At the OFR2 level, cubic Mg₃SrO₄ (#221) shows a volume of 11.8 Å³/atom.

At the r2SCAN level, trigonal PbLaSbO₆ (#149) (at 10 GPa) shows a volume of 13.9 Å³/atom.

According to PET-OMAD-S (machine-learned potential), orthorhombic PbAg₂SiS₂Se₂ (#42) has a volume of 24.1 Å³/atom.

According to LDA, Ta2NbSb (P42/mmc) has a volume of 17.7 Å³/atom.

According to HSEsol, orthorhombic Mn₂LaGe₂ (#69) has a volume of 20.0 Å³/atom.

At the PET-MAD-S 1.6 (machine-learned potential) level, trigonal HfLi₂P₂ (#164) shows a volume of 16.7 Å³/atom.

At the HSE06 level, hexagonal CoIrNb (#194) (+2.4% uniaxial strain along [11-20]) shows a volume of 13.7 Å³/atom.

At the PBEsol level, orthorhombic iridium diboride (#59) shows a volume of 9.4 Å³/atom.

According to PET-MAD-S 1.6 (machine-learned potential), trigonal ZrTi₃Hf₂N₆ (#164) has a volume of 10.7 Å³/atom.

When unstrained SnSb2Te4 (R-3m) is measured, the volume is 31.94 Å³/atom (diffraction). At the rVV10 level, rhombohedral SnSb₂Te₄ (#166) (+2.4% biaxial strain in the (0001) plane) shows a volume of 34.8 Å³/atom.

At the HSE06 level, orthorhombic TaSi (#62) (-0.5% uniaxial strain along [001]) shows a volume of 15.1 Å³/atom.

At the r2SCAN level, tetragonal Co₂CaSi₂ (#139) (+3% uniaxial strain along [110]) shows a volume of 15.0 Å³/atom.

According to BLYP, orthorhombic ordered Sn₀.₇₅Si₀.₂₅O₂ (#65) has a volume of 11.7 Å³/atom.

In experiments on TlBr (Pm-3m), the volume is 31.52 Å³/atom (diffraction). According to optB88-vdW, NaCl-type thallium(I) bromide has a volume of 37.4 Å³/atom.

At the r2SCAN+D3(BJ) level, monoclinic Mo₂SSe₂Te (#6) (+2% biaxial strain in the (001) plane) shows a volume of 21.7 Å³/atom.

According to PET-OMat-S (machine-learned potential), Cu2ZnSnS2Te2 (Fmm2) (at 2 GPa) has a volume of 23.8 Å³/atom.

At the PBEsol+D3 level, Sr2AuAs (Fm-3m) shows a volume of 26.0 Å³/atom.

According to PBEsol, rhombohedral Al₂In₃P₂Sb₃ (#160) (+1.5% biaxial strain in the (0001) plane) has a volume of 29.2 Å³/atom.

At the PET-MAD-S 1.6+D3(BJ) (machine-learned potential) level, rhombohedral AlInMgO₄ (#160) (+1% uniaxial strain along [0001]) shows a volume of 11.1 Å³/atom.

At the PBEsol level, orthorhombic ordered Hg₀.₂₅Mg₀.₇₅Te (#38) (+1% uniaxial strain along [001]) shows a volume of 33.7 Å³/atom.

At the PBEsol level, Ti3Ta3C4N2 (P4mm) shows a volume of 10.3 Å³/atom.

At the PBEsol level, rhombohedral Ti₃Ta₂Ge (#166) shows a volume of 16.2 Å³/atom.

At the r2SCAN level, monoclinic Zn₄SrBa₃O₈ (#6) shows a volume of 15.1 Å³/atom.

At the PET-OMat-S (machine-learned potential) level, trigonal Zn₅MgS₃Se₃ (#156) shows a volume of 22.4 Å³/atom.